Compound & Symmetry & Case & Method & Remark & Top optical phonon [cm⁻¹] & experiment \\
\hline
Ge2BiInSe5 & Cm & - & PET-OMat-S (machine-learned potential) & without LO-TO splitting & 187 & - \\
Ni₂CuAl & I4/mmm, No. 139 & -1% (001) biaxial strain & HSE06 & without LO-TO splitting & 319 & - \\
In₂Ga₃Al₂Sb₇ & R3m, No. 160 & - & PET-MAD-S 1.6 (machine-learned potential) & without LO-TO splitting & 317 & - \\
In₅GaSe₃S₃ & P3m1, No. 156 & - & rVV10 & without LO-TO splitting & 267 & - \\
HfPtCuSi2 & I-4m2 & - & r2SCAN & without LO-TO splitting & 555 & - \\
ordered Hg₀.₂Zn₀.₈S₀.₂Se₀.₈ & R3m, No. 160 & +1% (101̄0) biaxial strain & r2SCAN & without LO-TO splitting & 311 & - \\
BeAg₂SnTe₄ & I4̄2m, No. 121 & - & HSE06 & without LO-TO splitting & 453 & - \\
PdNiSn₄ & P4/mmm, No. 123 & - & HSEsol & without LO-TO splitting & 180 & - \\
SiS₂ & Pna2₁, No. 33 & - & PBEsol & without LO-TO splitting & 562 & SiS2 (bulk chain structure of edge-sharing tetrahedra, Ibam): highest zone-centre phonon 630 cm⁻¹ (Raman) \\
ordered AlP₀.₅Sb₀.₅ & Cm, No. 8 & in the Ga₂PSb lattice & PBEsol & without LO-TO splitting & 428 & - \\
B2 NiAl & Pm-3m & +2.25% shear strain between [001] and [110] & PET-OMAD-S (machine-learned potential) & without LO-TO splitting & 314 & - \\
In₂PbBi₂ & C2/m, No. 12 & - & PET-OMat-S (machine-learned potential) & without LO-TO splitting & 86 & - \\
Ba₂Cu₃S₅ & Cmmm, No. 65 & +3% biaxial strain parallel to (001), zero out-of-plane strain & PET-MAD-S 1.6 (machine-learned potential) & without LO-TO splitting & 337 & - \\
YAgNi & Imma & - & PBEsol & without LO-TO splitting & 250 & - \\
V₂Al & Cmcm, No. 63 & +3% (010) biaxial strain & PET-MAD-S 1.6 (machine-learned potential) & without LO-TO splitting & 387 & - \\
HfZr₂PbO₈ & I4̄2m, No. 121 & - & r2SCAN & without LO-TO splitting & 687 & - \\